Crystal & Space group & Theory & Remark & Magnetic moment [μB per atom] & observed \\
\hline
AgNa$_2$KO$_2$ & Pnnm, no. 58 & r²SCAN & - & 0.0 & - \\
MoNb$_2$Hf & Immm, no. 71 & r²SCAN+rVV10 & - & 0.0 & - \\
MnCa$_2$S$_3$ & Pnma, no. 62 & r²SCAN+rVV10 & - & 0.0 & - \\
CsHoTe2 & P63/mmc & r²SCAN+rVV10 & 4f moments left out & 0.0 & - \\
MgPr$_2$Ge$_3$ & Pnma, no. 62 & r²SCAN & 4f moments left out & 0.0 & - \\
MgY$_2$N & Cmcm, no. 63 & r²SCAN & - & 0.0 & - \\
Al$_8$Fe$_4$Zr & I4/mmm, no. 139 & r²SCAN & - & 0.5 & - \\
L10 PtCo & - & r²SCAN & - & 1.2 & net moment = 1.2 μB/atom \\
Rh$_3$CaC & Pm-3m, no. 221 & r²SCAN & the magnetic order is undecided & 0.1 & - \\
RhSnS & P21/c & r²SCAN+rVV10 & - & 0.0 & - \\
V$_2$B & I4/mcm, no. 140 & r²SCAN & - & 0.0 & - \\
GaAuCa$_6$ & P2$_1$/m, no. 11 & r²SCAN & - & 0.1 & - \\
Zr$_3$C$_2$H & P-3m1, no. 164 & r²SCAN & the magnetic order is undecided & 0.1 & - \\
rubidium hydrogen sulfide (RbSH) & P2$_1$/m, no. 11 & r²SCAN & - & 0.0 & - \\
Ni4B2S6O25 & P-3 & r²SCAN+U & the magnetic order is undecided & 0.2 & - \\
NiAs-type magnesium telluride & - & HSEsol & - & 0.0 & - \\